{"formula": "BaSiF6", "sg": "R-3", "xc": "r²SCAN", "mean atomic volume [Å3/atom]": 13.5, "lab value": "BaSiF6 (R-3m): volume = 13.08 Å³/atom (diffraction)"}
{"formula": "NiGe2", "sg": "C2/m", "xc": "PBEsol", "mean atomic volume [Å3/atom]": 14.8}
{"formula": "InPt3", "sg": "I4/mmm", "case": "+1.6% uniaxial strain along [110]", "xc": "SevenNet-0 (machine-learned potential)", "remark": "doubtful: it relaxed to a cell whose proportions differ from the given one's by over 8%", "mean atomic volume [Å3/atom]": 16.8, "lab value": "unstrained InPt3 (Pm-3m): volume = 15.86 Å³/atom (diffraction)"}
{"formula": "Ni2YB2C", "sg": "I4/mmm", "xc": "r²SCAN", "mean atomic volume [Å3/atom]": 10.7}
{"formula": "In4GeSb2Te", "sg": "I-42m", "xc": "r²SCAN", "mean atomic volume [Å3/atom]": 34.0}
{"formula": "ReNb8", "sg": "I4/mmm", "xc": "PBEsol", "mean atomic volume [Å3/atom]": 17.1}
{"formula": "CuCoSnTe4", "sg": "Imma", "xc": "r2SCAN+rVV10", "mean atomic volume [Å3/atom]": 25.7}
{"formula": "In2Pd", "sg": "Fm-3m", "xc": "AM05", "mean atomic volume [Å3/atom]": 21.4}